Computed values

| Compound | Space group | Case | experiment | Theory | Remark | Computed band gap [eV] |
|---|---|---|---|---|---|---|
| Be2CaSb2 | #164 | - | - | GGA-PBEsol | - | 0.18 |
| zinc-blende InP | #216 | - | band gap 1.35 eV (300 K) | WC | - | 0.55 |
| Ge2PdRu | #4 | +2.4% isotropic strain within the (001) plane | - | GGA-PBE | - | 0.00 |
| Al2LaLuO6 | #155 | - | - | HSE06@PBE | - | 7.06 |
| ordered Hf0.5Ti0.5O2 | #115 | - | Hf0.5Ti0.5O2 (orthorhombic, Pbcn): optical gap 3.42 eV (film, annealed, indirect allowed transition, XPS Hf:Ti 0.38:0.62, optical absorption) | r²SCAN | - | 2.78 |
| Br2ClCsPb | #123 | under 1 GPa | Br2ClCsPb (alloy, Pnma) at ambient pressure: band gap 2.59 eV | HSE | - | 2.38 |
| ordered Si0.5Ge0.5 | #8 | -0.8% isotropic strain within the (010) plane | Si0.5Ge0.5 (alloy, amorphous): optical gap 1.43 eV (film, hydrogenated a-Si,Ge:H, about 50 at.% Ge, magnetron sputtered, Tauc plot) | HSE | - | 1.07 |
| MoSSe | #186 | under biaxial strain of +2.4% in the (0001) plane, other dimensions fixed | MoSSe (P3m1): optical gap 1.78 eV (film, 1 layer, 0 K, photoluminescence of the neutral exciton) | rev-vdW-DF2 | - | 0.66 |
| B2NP | #35 | under 3 GPa | - | PBEsol0 | - | 1.38 |
| ordered Si0.5Ge0.4Sn0.1 | #160 | +1.6% isotropic strain within the (0001) plane | - | GFN1-xTB (tight binding) | doubtful: so small a gap may close between the k-points | 0.05 |
| half-Heusler GePtTi | - | - | - | HSEsol | - | 1.58 |
| LiPdSi2 | #63 | - | - | GGA-PBEsol | - | 0.00 |
| Al8As10GaIn | #8 | -2% isotropic strain within the (100) plane | - | HSE06@PBE | - | 1.78 |
| Li4ZrO4 | Cmcm | - | - | GLLB-SC | - | 7.94 |
| beta-GaS | #194 | -1.5% isotropic strain within the (0001) plane | unstrained GaS (hexagonal, P63/mmc): band gap 2.59 eV (indirect) | PBE+D3 | - | 1.69 |
| half-Heusler CuMgSb | #216 | +1.5% isotropic strain within the (001) plane | - | WC | - | 0.00 |